We ran LDA on InB2As2Sb (Imm2) and found that its calculated band gap is 0.00 eV.
We ran HSE on Cd₄SeTe₃ (P3m1, no. 156) and found that its calculated band gap is 1.20 eV.
We ran HSE on Zr8ZnCdGa2 (P422) and found that its calculated band gap is 0.00 eV.
We ran LDA on Pb₅SrSi₂Cl₄ (C2/m, no. 12) and found that its calculated band gap is 0.00 eV.
When ZrTaRu2 (P4/mmm) is calculated with HSE, the calculated band gap is 0.00 eV.
When nickel rhenium oxide (NiRe₂O₈) (P-3m1, no. 164) is calculated with GW (G0W0 from r2SCAN), the calculated band gap is 4.86 eV.
We ran HSE on RbAg2RhF6 (R-3) (+0.8% biaxial strain in the (11-20) plane) and found that its calculated band gap is 3.63 eV.
In experiments on ZnCN2 (I-42d), the band gap is 4.32 eV (indirect gap). When ZnCN₂ (I-42d, no. 122) is calculated with MGGAC, the calculated band gap is 4.08 eV.